cubic SrTiO3, +1% biaxial strain in the (001) plane; DFT (PBE); lowest q = 0 optical phonon frequency ν_opt (minus sign if imaginary) -182.6 1/cm; mean electronic dielectric constant ε∞ 6.367 [measured: unstrained SrTiO3 (Pm-3m): electronic permittivity 5.8 (powder, infrared reflectivity fit)]
HfZr2TiN4 (hafnium zirconium titanium nitride) (space group Pmm2); MACE-MPA-0 (machine-learned potential); lowest q = 0 optical phonon frequency ν_opt (minus sign if imaginary) 103.7 1/cm
1T-PtSe2 (space group P-3m1), +2.4% biaxial strain in the (0001) plane, other dimensions held; PBE+D3(BJ); lowest q = 0 optical phonon frequency ν_opt (minus sign if imaginary) 151.9 1/cm
ordered AlAs0.75Sb0.25 (space group Amm2); PET-OMat-S (machine-learned potential); lowest q = 0 optical phonon frequency ν_opt (minus sign if imaginary) 52.12 1/cm